DFT results

r²SCAN gives the (301) surface of CaPd4Sb2 (P4_2/mnm) a WF of 4.09 eV.

r²SCAN predicts that Cd7P10 (Fdd2) has a density of 4.90 g/cm3, an E_hull (compound itself excluded from the hull) of 21 meV atom⁻¹ and a cohesive energy (E_coh) of 2.60 eV per atom.

r2SCAN+rVV10 predicts that Ca3PdN (Pm-3m) has a net magnetization of 0.00 μB per atom.

Experimentally, GdMnO3 (Pnma) has a volume of 11.59 Å³/atom (diffraction). r²SCAN predicts that GdMnO3 (Pnma) has a volume per atom of 11.6 Å³/atom.

r2SCAN+rVV10 predicts that orthorhombic barium carbonate (Pnma) has a hole polaron level above the VBM of 1.87 eV and a STH binding energy of 0.788 eV.

r²SCAN predicts that Cu15Ge4 (I-43d) has a ΔHf of 0.01 eV per atom.

r2SCAN+rVV10 gives the (010) surface of K2CdTe2 (Ibam) an ionization potential (IP) of 4.31 eV.

r2SCAN+rVV10 predicts that MgCN2 (magnesium cyanamide) (I-42d) has a net magnetization of 0.00 μB per atom.

r2SCAN+rVV10 gives YFe4Ge2 (Pnnm) a density of 7.28 g/cm3, an E_hull (compound itself excluded from the hull) of 45 meV atom⁻¹, a cohesive energy (E_coh) of 4.91 eV per atom and a DOS at EF of 0.45 per eV per atom.

HSE06 predicts that Sr3Ga2O6 (R-3c) has a computed direct band gap of 4.57 eV, a computed band-gap energy (incl. SOC) of 4.57 eV, a density of 4.65 g/cm3 and an E_hull (compound itself excluded from the hull) of 20 meV atom⁻¹.

r2SCAN+U predicts that Ni3O(OH)4 (C2/m) (remark: the magnetic order is undecided) has a net magnetization of 0.00 μB per atom.

r²SCAN predicts that NiFeS4 (P2_1/c) has a bulk modulus K of 116 GPa.